Simulation summary

Formula  Space group  System  Theory  Remark  Result  experimental value
trigonal Mg2Pd3Ga  P-3m1  -  optB88-vdW  -  mean atomic volume 15.5 Å^3/atom  -
rhombohedral PdAu2Sn4  R-3m  +3% uniaxial strain along [0001]  PET-MAD-S 1.6 (machine-learned potential)  -  energy relative to the unstrained structure 5.305 meV atom⁻¹; uniaxial stress (tension positive) 2.211 GPa  -
MgSiF6  R-3  -  AFQMC  -  cohesive energy per atom 5.058 eV per atom  -
rhombohedral BaIr  R-3m  -  SevenNet-0 (machine-learned potential)  -  mean atomic volume 36.7 Å^3/atom  -
tetragonal AgSc2AsSe2  I-4m2  +1% uniaxial strain along [100]  revTPSS  -  energy relative to the unstrained structure 0.186 meV atom⁻¹; uniaxial stress (tension positive) 0.182 GPa  -
TiRu2RhAl2  Cmmm  +2.4% uniaxial strain along [010], other dimensions held  r²SCAN  -  lowest ω_opt(Γ) (< 0 if imaginary) 127.8 cm⁻¹  -
CsBaGaCl6  P312  -  r2SCAN+SOC  -  me* 0.87 m₀  -
trigonal Na2ThAs2  P-3m1  -  PBEsol  doubtful  harmonic mean of the directional hole effective masses 0.914 m₀  -
cubic Rb2PbZnF6  Fm-3m  -  BEEF-vdW  -  formation energy from the elements -2.66 eV per atom  -
tetragonal TiPd  P4/nmm  -  r²SCAN  -  crystallographic density Dx 8.159 g/cc; mean nearest-neighbor separation 2.610 Å; lattice parameter along the a axis 3.224 Å; lattice constant c 6.042 Å; average distance from the Pd site to its 12 nearest neighbors 2.864 Å  -
rhombohedral B2PN  R3m  -  r²SCAN  -  elastic stiffness constant C13 72.38 GPa; elastic stiffness constant C33 633.2 GPa; elastic stiffness constant C44 192.2 GPa; ν (Hill average) 0.164; Vickers hardness predicted by an empirical model 29.40 GPa; polycrystalline P-wave velocity 12.42 km/s  -
Ta  Im-3m  +2.4% uniaxial strain along [111]  PBEsol  doubtful: two programs disagree under PBEsol  electrical resistivity at 300 K 13.7 micro-ohm cm  unstrained Ta (Im-3m): resistivity = 13.1 μΩ cm (polycrystal, 293 K, handbook value)
rhombohedral InAl6N7  R3m  -0.5% uniaxial strain along [0001]  HSE06  -  theoretical energy band gap 2.59 eV  -
tetragonal Nb5Fe  P4/mmm  +0.8% biaxial strain in the (001) plane  r2SCAN+rVV10  -  theoretical energy band gap 0.00 eV  -
W2TiMoS8  Pmm2  -  r2SCAN+rVV10  -  crystallographic density Dx 5.805 g/cc; mean nearest-neighbor separation 2.403 Å; lattice parameter along the a axis 3.198 Å; lattice constant b 12.30 Å; lattice constant c 5.585 Å; average distance from the S site to its 3 nearest neighbors 2.412 Å  -
tetragonal KLiZnSe2  I-4m2  -  LDA  -  mean atomic volume 21.3 Å^3/atom  -